Calculated properties

LaMoN3 in R3c | r²SCAN | atomic volume: 13 Å³/atom
lithium chromium oxide in Fd-3m | r²SCAN+U | atomic volume: 9 Å³/atom; vs measured: LiCrO2 (R-3m): volume = 8.76 Å³/atom (diffraction)